compound; space group; case; functional; enthalpy of formation [eV/atom]; lab value
SrTiTeO6; P-31c; -; r2SCAN meta-GGA; -2.46; -
monoclinic In5As3S3; Cm; -; r2SCAN meta-GGA; -0.53; -
monoclinic Ta2Nd5O12; C2/m; -; r2SCAN meta-GGA; -3.51; -
orthorhombic CoZrPa; Fddd; -; r2SCAN meta-GGA; -0.18; -
orthorhombic BiTbSe3; Pnma; -; r2SCAN+rVV10; -1.27; -
trigonal Sb4AsTe7; P-3m1; -; r2SCAN+D4; -0.06; -
tetragonal SnBeAg2S4; I-4; -; HSE06+D3; -0.54; -
triclinic Ca11MgO12F12; P1; -; r2SCAN meta-GGA; -3.15; -
orthorhombic NbSiO4; Pmmn; -; r2SCAN meta-GGA; -2.82; -
Ca4Zr3TaV8O32; I-42m; -; r2SCAN meta-GGA; -3.00; -
cubic IrTi; Pm-3m; -; r2SCAN+rVV10; -0.83; -
tetragonal calcium peroxide; I4/mmm; -; r2SCAN0; -2.05; formation enthalpy -2.277 eV/atom
trigonal TiYSbO6; P312; -; r2SCAN meta-GGA; -2.84; -
orthorhombic NbZrO4F; P2221; -; HSEsol; -3.26; -
tetragonal Mo2VO6; P42/mnm; -; HSE06 hybrid DFT; -2.12; -
tetragonal ordered Cd0.5Zn0.5Te; P-4m2; -; r2SCAN meta-GGA; -0.56; -
Ag16In7SbB8S32; P1; no spin; HSE06 hybrid DFT; -0.41; -
tetragonal AlCd2CuS4; I-4; -; r2SCAN meta-GGA; -0.88; -
Ag2FeSnSe4; Pmn21; -; r2SCAN meta-GGA; -0.31; Ag2FeSnSe4 (phase not stated): formation enthalpy -0.3262 eV/atom (298 K, EMF of galvanic cells)
fluorite-type PtGa2; Fm-3m; -; r2SCAN meta-GGA; -0.63; -
orthorhombic Ga3PtY; Pnma; -; r2SCAN meta-GGA; -0.80; -
FeB-type CuY; -; -; r2SCAN meta-GGA; -0.24; CuY (Pm-3m): formation enthalpy -39 kJ/mol
W15Mo16Fe; F-43m; -; r2SCAN meta-GGA; 0.02; -
triclinic CrAl15Y16O48; P-1; -; r2SCAN0; -3.69; -
rhombohedral PmHO; R-3m; -; vdW-DF3-opt2; -2.31; -
orthorhombic Zr2SeS2; Fddd; -; r2SCAN meta-GGA; -1.76; -
orthorhombic lanthanum sulfide; Pnma; -; HSE06+D3; -2.55; formation enthalpy -1287 kJ/mol (orthorhombic)
La16Ni7SnIr8O48; P-1; -; r2SCAN+U; -2.50; -
triclinic RuSb16Si16Te47; P1; -; r2SCAN+rVV10; -0.11; -
orthorhombic BiBaCs; Pnma; -; r2SCAN+rVV10; -0.93; -
hexagonal GaCa6N5; P63/mcm; -; r2SCAN meta-GGA; -0.97; -
orthorhombic rubidium lead iodide; Pnma; -; r2SCAN+rVV10; -1.15; -